Simulation summary

Formula & Symmetry & Case & Method & Remark & Mean atomic volume [A^3/atom] & lab value \\
\hline
YSc$_5$In$_2$N$_8$ & R3m & ε_[11$\bar{2}$0] = +1.5%, uniaxial & PBE & - & 12.4 & - \\
FeB & Cmcm & - & PBEsol & - & 7.8 & FeB (Pnma): volume = 8.23 Å³/atom (300 K, diffraction) \\
Ge$_{11}$C & Cm & - & PET-OMAD-S (machine-learned potential) & - & 20.7 & - \\
w-InN & - & - & LDA & - & 15.3 & volume = 15.39 Å³/atom (diffraction) \\
HfSn$_3$O$_8$ & C2/m & - & PBE & - & 12.7 & - \\
Ba2TiPbO6 & Fm-3m & - & SevenNet-l3i5 (machine-learned potential) & - & 14.7 & - \\
Sr$_2$HfTiO$_6$ & Fm$\bar{3}$m & ε_[001] = -1.2%, uniaxial & PBE & - & 13.2 & - \\
Ga$_3$SbN$_4$ & P3m1 & - & PET-MAD-S 1.6 (machine-learned potential) & - & 13.0 & - \\
SnO & Fm$\bar{3}$m & - & PBEsol & - & 16.0 & SnO (P4/nmm): volume = 17.46 Å³/atom (diffraction) \\
EuBaHfTiO$_6$ & F$\bar{4}$3m & - & PBE & - & 13.5 & - \\
SnGe$_2$O$_6$ & C222 & at a pressure of 4 GPa & PBE & - & 17.7 & - \\
Ba$_3$ZrSn$_2$O$_9$ & Cmmm & - & PBE & - & 15.0 & - \\
CoPd$_2$Au$_2$Cu & Pm & +1% (001) biaxial strain & EAM (force field) & - & 14.7 & - \\
high quartz (SiO$_2$) & - & +1% (10$\bar{1}$0) biaxial strain & MACE-MPA-0 (machine-learned potential) & - & 14.1 & unstrained SiO2 (P6222): volume = 13.23 Å³/atom (diffraction) \\
W$_3$MoS$_8$ & P$\bar{6}$m2 & -3% (0001) biaxial strain & CHGNet 0.3.0+D3(BJ) (machine-learned potential) & - & 17.1 & - \\
W2MoCrN4 & P-3m1 & -2% uniaxial strain along [0001] & r2SCAN & doubtful & 9.5 & - \\
mu-Nb$_7$Fe$_6$ & - & - & PET-OMat-S (machine-learned potential) & - & 14.8 & - \\
Zr$_2$GeO$_6$ & I4/mmm & - & PBEsol & - & 10.3 & - \\
rock salt NaBr & Fm$\bar{3}$m & - & MACE-MPA-0 (machine-learned potential) & - & 27.6 & volume = 26.65 Å³/atom (305 K, diffraction) \\
ScInN$_2$ & P3m1 & - & LDA & - & 14.4 & - \\
m-Li$_2$ZrO$_3$ & - & +1% (001) biaxial strain & rigid-ion Morse (force field) & - & 10.2 & - \\
Ti$_4$Mo$_2$CN & P$\bar{3}$m1 & at a pressure of 2 GPa & PET-MAD-S 1.6 (machine-learned potential) & - & 13.1 & - \\
sarcopside-type Ni$_3$P$_2$O$_8$ & P2$_1$/c & ε_[010] = +1%, uniaxial & PET-OMat-S (machine-learned potential) & - & 11.1 & unstrained Ni3P2O8 (P21/c): volume = 10.65 Å³/atom (diffraction) \\
barium monoferrite (BaFe$_2$S$_4$) & - & - & PBE & - & 22.4 & - \\
SnRuPb$_2$O$_6$ & P4/mmm, tetragonal & - & PBE & - & 13.4 & - \\
ScYN$_2$ & P3m1 & at a pressure of 3 GPa & PET-MAD-S 1.6 (machine-learned potential) & - & 15.1 & - \\
SnBi$_2$Te$_4$ & I$\bar{4}$m2 & at a pressure of 4 GPa & PBE & - & 32.8 & - \\
InSe & Pnma & - & PBEsol & - & 25.5 & - \\
Be2NiZnAl2 & Pm & at 12 GPa & PET-OMAD-S (machine-learned potential) & - & 11.7 & - \\
ScGa$_2$AlO$_6$ & R3 & - & MACE-MPA-0 (machine-learned potential) & - & 10.1 & - \\
NaLa4NiO8 & Cmmm & - & PBE+U & - & 13.9 & - \\
CsRb3Cl2Br2 & I4/mmm & - & SevenNet-0 (machine-learned potential) & - & 42.0 & - \\